BiGeSbTe₄, 2D sheet, +3% uniaxial strain along the shortest lattice vector | PBEsol | lattice constant a: 4.354 Å | cell length b: 7.271 Å | mean distance to the closest neighbouring atom: 2.953 Å | thickness t measured between outermost atomic centres: 10.94 Å | shortest Te nearest-neighbour distance: 2.786 Å | maximum first-shell Te–neighbour separation r_max: 3.231 Å
Ag₃O₄P [#15], (010) in-plane biaxial strain of -2% | PBE | lattice constant a: 10.06 Å | cell length b: 5.132 Å | unit cell dimension c: 9.874 Å | theoretical density: 6.094 g/cc | mean distance to the closest neighbouring atom: 1.819 Å | shortest P nearest-neighbour distance: 1.564 Å [expt.: unstrained Ag3O4P (cubic, P-43n): density 6.37 g/cm³ (298 K)]
wurtzite BN, ε_[11̄00] = -2.4%, uniaxial | PBE | lattice constant a: 2.512 Å | unit cell dimension c: 4.230 Å | theoretical density: 3.518 g/cc | mean distance to the closest neighbouring atom: 1.540 Å | shortest B nearest-neighbour distance: 1.540 Å | maximum first-shell B–neighbour separation r_max: 1.583 Å [expt.: unstrained BN (wurtzite, P63mc): a = 2.55 Å (300 K), density 3.47 g/cm³ (calculated from X-ray data)]
KSrZrNbO6 [P4/nmm], +2.25% biaxial strain in the (001) plane | r²SCAN | lattice constant a: 5.903 Å | unit cell dimension c: 8.089 Å | theoretical density: 4.794 g/cc | mean distance to the closest neighbouring atom: 2.196 Å | shortest K nearest-neighbour distance: 2.902 Å | maximum first-shell K–neighbour separation r_max: 2.953 Å
HfZr2CN2 [I4mm], +1.6% biaxial strain in the (001) plane | PBE | lattice constant a: 3.311 Å | unit cell dimension c: 13.81 Å | theoretical density: 8.794 g/cc | mean distance to the closest neighbouring atom: 2.287 Å | shortest Zr nearest-neighbour distance: 2.293 Å | maximum first-shell Zr–neighbour separation r_max: 2.345 Å
Bi3SbSe2Te4, sheet | PBEsol | lattice constant a: 4.234 Å | cell length b: 7.349 Å | mean distance to the closest neighbouring atom: 2.962 Å | thickness t measured between outermost atomic centres: 7.350 Å | shortest Se nearest-neighbour distance: 2.844 Å | maximum first-shell Se–neighbour separation r_max: 2.872 Å
CrNbS4 [P-6m2], +0.5% biaxial strain in the (0001) plane | rVV10 (remark: doubtful) | lattice constant a: 3.253 Å | unit cell dimension c: 12.10 Å | theoretical density: 4.090 g/cc | mean distance to the closest neighbouring atom: 2.420 Å | shortest Nb nearest-neighbour distance: 2.477 Å | maximum first-shell Nb–neighbour separation r_max: 2.477 Å
PbSnTi2O6 [P4/mmm] | PBEsol | lattice constant a: 3.909 Å | unit cell dimension c: 7.818 Å | theoretical density: 7.193 g/cc | mean distance to the closest neighbouring atom: 2.113 Å
B₂CoMn [#31], ε_[001] = +1.2%, uniaxial | PBE | lattice constant a: 3.014 Å | cell length b: 5.283 Å | unit cell dimension c: 4.060 Å | theoretical density: 6.960 g/cc | mean distance to the closest neighbouring atom: 1.970 Å | shortest B nearest-neighbour distance: 1.820 Å
MoN₂Ru₂Zr [#99], under 8 GPa | LDA | lattice constant a: 2.940 Å | unit cell dimension c: 8.286 Å | theoretical density: 9.678 g/cc | mean distance to the closest neighbouring atom: 2.043 Å | ΔV/V0: -2.919 %
ordered BaZr₀.₅Ti₀.₅O₃ [#99], (110) in-plane biaxial strain of -3% | PBEsol | lattice constant a: 5.703 Å | unit cell dimension c: 4.043 Å | theoretical density: 6.446 g/cc | mean distance to the closest neighbouring atom: 2.108 Å | shortest Ti nearest-neighbour distance: 1.821 Å | maximum first-shell Ti–neighbour separation r_max: 2.022 Å
E-phase NiSiTi | PBE | lattice constant a: 6.159 Å | cell length b: 3.664 Å | unit cell dimension c: 7.030 Å | theoretical density: 5.638 g/cc | mean distance to the closest neighbouring atom: 2.401 Å | shortest Ni nearest-neighbour distance: 2.308 Å [expt.: a = 6.139 Å (powder, Guinier X-ray diffraction, on the paper's own axes)]
NbRu₄Ta₂W [#99], under 8 GPa | r²SCAN | lattice constant a: 2.965 Å | unit cell dimension c: 13.83 Å | theoretical density: 14.24 g/cc | mean distance to the closest neighbouring atom: 2.679 Å | shortest W nearest-neighbour distance: 2.630 Å | maximum first-shell W–neighbour separation r_max: 2.965 Å
AlKO₄V [#8] | PBE+U | lattice constant a: 10.92 Å | cell length b: 8.786 Å | unit cell dimension c: 5.548 Å | ∠(a, c) of the conventional cell: 117.8 °
Se₁₀SnTa₄ [#160], (0001) in-plane biaxial strain of +2.4% | PBE+D3(BJ) | lattice constant a: 3.562 Å | unit cell dimension c: 92.73 Å | theoretical density: 7.979 g/cc | mean distance to the closest neighbouring atom: 2.644 Å | shortest Se nearest-neighbour distance: 2.623 Å | maximum first-shell Se–neighbour separation r_max: 2.714 Å
Mo4S4SeTe3 [Cm] | PBE+D3(BJ) | lattice constant a: 26.45 Å | cell length b: 3.288 Å | unit cell dimension c: 5.679 Å | theoretical density: 6.700 g/cc | mean distance to the closest neighbouring atom: 2.491 Å | ∠(a, c) of the conventional cell: 102.2 °